Computed values

Calculations on rhombohedral CdZnO2 (cadmium zinc oxide) (R3m) (at 6 gigapascals) with PBEsol yield a mean atomic volume of 13 Å3/atom. With EAM (force field), we obtain for Fe4Co3Pd (Cmmm) a mean atomic volume of 12 Å3/atom. With GFN1-xTB (tight binding), we obtain for wurtzite indium mononitride (P63mc) (+3% (10-10) biaxial strain) a mean atomic volume of 18 Å3/atom. When unstrained InN (P63mc) is measured, the volume is 15.39 Å³/atom (diffraction). With SevenNet-l3i5 (machine-learned potential), we obtain for AlB2-type vanadium diboride a mean atomic volume of 8 Å3/atom. Experiment gives VB2 (P6/mmm) a volume of 7.93 Å³/atom (295 K, diffraction). Calculations on hexagonal BeLa2As2Te (P-6m2) with SevenNet-l3i5 (machine-learned potential) yield a mean atomic volume of 34 Å3/atom. With PET-OMat-S+D3(BJ) (machine-learned potential), we obtain for orthorhombic Al3P2As (Imm2) a mean atomic volume of 21 Å3/atom. With LDA, we obtain for orthorhombic ReNiP (rhenium nickel phosphide) (Pnma) a mean atomic volume of 12 Å3/atom. With PBEsol, we obtain for trigonal Au2BiScO4 (gold bismuth scandium oxide) (P-3m1) a mean atomic volume of 16 Å3/atom. Calculations on tetragonal molybdenum monoboride (uniaxial strain ∥ [100]: +1%) with PBEsol yield a mean atomic volume of 10 Å3/atom. Experimentally, unstrained MoB (I41/amd) has a volume of 10.23 Å³/atom (diffraction). Calculations on TaWMo2Se8 (Cm) (+1.5% uniaxial strain along [001]) with GFN1-xTB (tight binding) yield a mean atomic volume of 19 Å3/atom. With rev-vdW-DF2, we obtain for orthorhombic HfGeTe4 (Cmc21) (-0.75% (010) biaxial strain) a mean atomic volume of 30 Å3/atom. Measurements on unstrained HfGeTe4 (Cmc21) find a volume of 29.03 Å³/atom (290 K, diffraction). Calculations on orthorhombic LiGe (lithium germanide) (Immm) with PBEsol yield a mean atomic volume of 19 Å3/atom. Measurements on LiGe (I41/a) find a volume of 17.23 Å³/atom (293 K, diffraction). Calculations on tetragonal Li2NiCuO4 (lithium nickel copper oxide) (I-4m2) with PET-OMat-S (machine-learned potential) yield a mean atomic volume of 9 Å3/atom. Calculations on tetragonal BaSrHf2O6 (barium strontium hafnium oxide) (P4/mmm) (-1.6% (110) biaxial strain) with PBEsol yield a mean atomic volume of 14 Å3/atom. Calculations on trigonal Mg3PSb (P3m1) (at 6 gigapascals) with PBEsol yield a mean atomic volume of 20 Å3/atom. With r2SCAN, we obtain for cubic Pb2BiTaO6 (lead bismuth tantalum oxide) (Fm-3m) a mean atomic volume of 15 Å3/atom. With rev-vdW-DF2, we obtain for trigonal TiPtSe4 (titanium platinum selenide) (P-3m1) a mean atomic volume of 22 Å3/atom. Calculations on monoclinic Ge2SeSO6 (Pm) with PBEsol yield a mean atomic volume of 16 Å3/atom. With LDA, we obtain for cubic strontium titanium trioxide (Pm-3m) (uniaxial strain ∥ [110]: +1%) a mean atomic volume of 12 Å3/atom. Measurements on unstrained SrTiO3 (Pm-3m) find a volume of 11.91 Å³/atom (diffraction). With PET-OMat-S+D3(BJ) (machine-learned potential), we obtain for orthorhombic GaAlAsSb (Pmm2) (uniaxial strain ∥ [100]: -2.25%) a mean atomic volume of 26 Å3/atom. Calculations on rhombohedral InGaAl2O6 (indium gallium aluminum oxide) (R3) with WC yield a mean atomic volume of 10 Å3/atom. With PBEsol, we obtain for rhombohedral InSbNi2O6 (R3) (-3% (0001) biaxial strain) a mean atomic volume of 11 Å3/atom. With PET-OMat-S (machine-learned potential), we obtain for cubic NdFeS3 (neodymium iron sulfide) (Pm-3m) a mean atomic volume of 19 Å3/atom. Calculations on cubic zinc monosulfide with PBE+D3(BJ) yield a mean atomic volume of 20 Å3/atom. In the lab, ZnS (F-43m) shows a volume of 19.09 Å³/atom (diffraction). Calculations on Sn4Ge4SeTe7 (Cm) (-0.75% biaxial strain in the (100) plane) with r2SCAN yield a mean atomic volume of 30 Å3/atom. Calculations on simple cubic elemental antimony with SevenNet-0 (machine-learned potential) yield a mean atomic volume of 30 Å3/atom. When it is measured, the volume is 31.55 Å³/atom (diffraction). Calculations on monoclinic Sn2Si4C3Ge3 (Cm) (+1.2% (010) biaxial strain) with PET-OMat-S (machine-learned potential) yield a mean atomic volume of 18 Å3/atom. With PBE, we obtain for CrTaC2 (R-3m) a mean atomic volume of 10 Å3/atom. With PBEsol, we obtain for rhombohedral zinc silicon nitride (ZnSiN2) (R3m) (-1.6% (0001) biaxial strain) a mean atomic volume of 10 Å3/atom. Calculations on rhombohedral PbGe2C (R3m) (+0.8% (11-20) biaxial strain) with PBEsol yield a mean atomic volume of 21 Å3/atom. With PBE, we obtain for tetragonal KCr2As2 (potassium chromium arsenide) (I4/mmm) a mean atomic volume of 23 Å3/atom. Calculations on BaH2 (Pnma) with PBE yield a mean atomic volume of 19 Å3/atom. As measured, it has a volume of 18.54 Å³/atom (diffraction).